DFT results

* SrAgRhH6 (F-43m): optB88-vdW hole effective mass m$_{h}$* harmonically averaged over directions 1.297 m₀
* bismuth niobate (C2/c, No. 15), biaxial ε$_{∥}$ = -1%, (001) plane: SCAN calculated minimum direct energy gap 2.993 eV [experimental value: BiNbO4 (P-1): optical gap = 3.36 eV (at an unstated temperature, by diffuse reflectance, on a polycrystal)]
* Al1 Cu1 Hf1 (Immm, No. 71), at the lattice parameters of HfCuZn: r²SCAN avg. NN distance r$_{NN}$ 2.583 Å, ⟨d⟩ from the Al site to its 11 NNs 2.790 Å
* Hf1 Ru2 Si2 (I4/mmm, No. 139): HSE (remark: without LO-TO splitting) highest optical phonon frequency at Γ 520 cm-1
* TaWAu8 (Cmmm): r²SCAN V/N 17 Å³/atom
* Au2 Br1 I1 (P$\bar{4}$2$_{1}$m, No. 113), uniaxial [110] strain of +1%: PET-MAD-S 1.6+D3(BJ) (machine-learned potential) strain energy 0.121 meV atom⁻¹, stress along the uniaxial loading direction (positive for tension) 0.137 GPa
* La6IrO12 (R-3): vdW-DF-cx magnetic moment per atom 0.2 μ_B/atom
* Mn1 S4 Ta1 (P2/m, No. 10): rVV10 (remark: doubtful: the cell and its end members may not have kept one structure) ΔE$_{mix}$ vs. R$\bar{3}$m MnS$_{2}$ and R$\bar{3}$m TaS$_{2}$ 6.690 meV atom⁻¹
* Ge1 Si3 (P2/m, No. 10): GGA-PBEsol (remark: doubtful: the gap is so narrow that the bands may be crossed or inverted) calculated band gap 0.1 eV
* Ca3 O1 Si1 (Imma, No. 74): r2SCAN+D4 V/N 21 Å³/atom [experimental value: Ca3 O1 Si1 (Pnma): volume = 20.98 Å³/atom (diffraction)]
* Cu1 Fr2 I6 Mo1 (Fm$\bar{3}$m, No. 225): EV93 (remark: not the ground state) conduction-band effective mass 0.28 m₀
* Al2 Ga2 Ge1 Sb2 Te1 (C2, No. 5): MACE-MPA-0 (machine-learned potential) B$_{0}$ 49 GPa
* Ca1 La2 Pt3 (P4/mmm, No. 123): r²SCAN V/N 23 Å³/atom
* As1 B2 N1 (I$\bar{4}$2d, No. 122): PET-MAD-S 1.6 (machine-learned potential) E$_{f}$ -0.1 eV atom⁻¹
* Mg2 S4 Se1 Zn3 (R3m, No. 160): r2SCAN+SOC calculated band gap 2.3 eV
* BaNbNiAs2 (I-4m2): WC DOS within ~0.2 eV of E$_{F}$ 0.805 states/eV per atom
* Nb1 Se6 Ti2 (R$\bar{3}$, No. 148): GGA-PBEsol calculated band gap 0.0 eV
* Al5C3N (P63mc), -1% biaxial strain in the (0001) plane: r2SCAN+rVV10 calculated band gap 1.1 eV [experimental value: unstrained Al5C3N (alloy, P63/mmc): band gap = 2.2 eV]
* V3IrPt2 (C2/m): GGA-PBEsol E$_{f}$ -0.6 eV atom⁻¹
* Au1 Ta1 (P4/nmm, No. 129): RPA@r2SCAN E$_{f}$ -0.1 eV atom⁻¹
* La3 P1 S2 (Immm, No. 71): HSE calculated band gap 0.0 eV
* TiZn (Pmma), on the lattice of TiAl: TM (remark: doubtful: the cell isn't fully relaxed) calculated band gap 0.0 eV
* Al1 B1 N1 P1 (P3m1, No. 156), biaxial ε$_{∥}$ = +0.75%, (0001) plane: HSE calculated minimum direct energy gap 2.249 eV
* S1 Ta6 Te3 (Amm2, No. 38), uniaxial [010] strain of -3%: HSE06+D3(BJ) V/N 20 Å³/atom